DFT results

HISS predicts that the Mn3FeNi2 (110) surface [#123] (film thickness 6.0 Å) has a computed band-gap energy of 0.00 eV. DFT (PBEsol) predicts that the RhPt3 (110) surface [#123] (film thickness 5.8 Å) has a surface energy γ of 2.35 J m-2. HSE06+D3(BJ) gives an atomically thin sheet of TiSTe [#166] (number of layers: 3) (remark: doubtful) a WF of 4.55 eV. HLE17 predicts that an atomically thin sheet of Ag2CdP2S6 [#15] (number of layers: 2) has a computed minimum direct energy gap of 2.744 eV. As measured, bulk Ag2CdP2S6 (C2/c) has a band gap of 2.49 eV (298 K, diffuse reflectance). BEEF-vdW predicts that the SrCo2Sb2 (101) surface [#139] (film thickness 12.0 Å) (remark: doubtful: it includes the strain energy of another functional's geometry) has a surface energy γ of 0.88 J m-2. DFT (PBEsol) predicts that the (11-20) surface of CrAlF6 [R-3] (12.4 Å film) has a magnetic moment per atom of 0.38 μB/atom. SevenNet-l3i5 (machine-learned potential) gives a Cu atom occupying a Mn lattice site in MnFeSi2 [#225] (1 of 8 replaced) a substitution energy E_sub of 1.40 eV. HSE06 hybrid DFT gives the corundum-type V2O3 (10-11) surface (film thickness 6.0 Å) a computed band-gap energy of 1.01 eV. In the lab, bulk V2O3 (C2/c) shows a band gap of 0.6 eV (at an unstated temperature). DFT (PBEsol) predicts that the SrAg2GaSn (010) surface [#44] (film thickness 6.7 Å) (remark: doubtful) has a density of states within about 0.2 eV of the Fermi energy of 0.420 states/eV per atom. HSE06@PBE predicts that Li3BiO4 [#13] has a computed HOMO-LUMO energy gap ΔEHL of 3.129 eV. HSE06 hybrid DFT gives a neutral H interstitial in Cs2IrPdO6 [P-3m1] (30-atom cell) (remark: not the ground state; doubtful) a computed largest Eg near the Fermi energy of 1.201 eV. N12-SX gives the BaCuSF (100) surface [#129] (film thickness 16.1 Å) a CBM depth below vacuum of 1.34 eV. DFT (PBEsol) gives the neutral Se vacancy (site 2 of 2) in La6PtSe3S2 [#2] (periodic cell with 36 atoms) a density of states within about 0.4 eV of the Fermi energy of 0.672 states/eV per atom. MACE-MPA-0 (machine-learned potential) predicts that WCo2Pt [#63] has a B0 of 288 GPa. OFR2 predicts that neutral interstitial Sn in TiSnSe2Te2 [#10] (periodic cell with 24 atoms) has a density of states within about 0.4 eV of the Fermi energy of 0.388 states/eV per atom. v2-sregTM predicts that Rh2Zn4GeSi [#187] has a computed band-gap energy of 0.00 eV. optB88-vdW predicts that W substituting for Hf in HfMoN2 [P-6m2] (12.5% W) has a density of states within about 0.4 eV of the Fermi energy of 0.436 states/eV per atom. HSE06 hybrid DFT predicts that the Au5AgZn4 (110) surface [#123] (film thickness 6.4 Å) has a computed band-gap energy of 0.00 eV. DFT (PBEsol) gives the neutral Mo vacancy (next to 8 Mo) in Mo8Ru [#139] (ruthenium-rich, 27 atoms/cell) a formation energy E_f of 2.73 eV. DFT (PBEsol) predicts that a Re atom occupying an Al lattice site in V3Al [#223] (25% Re-doped) has a density of states within about 0.4 eV of the Fermi energy of 1.158 states/eV per atom. MACE-MPA-0 (machine-learned potential) gives MnGaB [Cmmm] a formation energy from the elements of -0.34 eV/atom. WC predicts that a Lu atom occupying a Zr lattice site in MgZrNb2O8 [#3] (1 of 4 replaced) has a computed largest Eg near the Fermi energy of 3.312 eV and a computed HOMO-LUMO energy gap ΔEHL of 0.000 eV. r2SCAN meta-GGA gives a neutral Ge vacancy (next to 4 Ir and 5 Ni) in IrNi3Ge2 [Pmc21] (24-atom cell) a density of states within about 0.4 eV of the Fermi energy of 0.679 states/eV per atom. DFT (PBEsol) predicts that LaRhSiN [#129] has a C33 of 315.2 GPa, a C44 of 75.91 GPa, a Hill-averaged Poisson ratio of 0.295, an isotropic aggregate VP of 5.978 km/s, a polycrystalline transverse sound velocity of 3.220 km/s and a Debye temperature from elastic wave velocities of 424.0 K. optB88-vdW gives AuCu2Sn3 [#194] a density of states within about 0.4 eV of the Fermi energy of 0.321 states/eV per atom. DFT (PBEsol) gives ZrTiC [#12] a computed band-gap energy of 0.00 eV. r²SCANh gives a F atom occupying an O lattice site (next to 1 Cr) in In2CrTeO8 [#65] (1 of 16 replaced) a computed HOMO-LUMO energy gap ΔEHL of 1.378 eV, a net spin magnetisation per cell of 5 μB and a highest spin magnetic moment among all atomic sites of 2.512 μB. PET-OMat-S (machine-learned potential) gives Hf2CoCuGe2 [#156] a formation energy from the elements of -0.57 eV/atom. HSE06 hybrid DFT gives the neutral Ca vacancy in CaPt3P [#12] (30-atom cell, μi = μi(pure element)) (remark: doubtful: it includes the strain energy of another functional's geometry) a formation energy E_f of 3.94 eV. r2SCAN meta-GGA predicts that neutral antisite Zr on the Mg sublattice in MgZrAuAg [#216] (periodic cell with 32 atoms) has a density of states within about 0.4 eV of the Fermi energy of 0.554 states/eV per atom. SOGGA gives an atomically thin sheet of V2MnBr6 [#12] (thickness 1 layer) (remark: not the ground state) a CBM depth below vacuum of 4.17 eV. HSE06 hybrid DFT gives the In2HfCl2Br4 (001) surface [#12] (film thickness 6.0 Å) a computed minimum direct energy gap of 4.045 eV.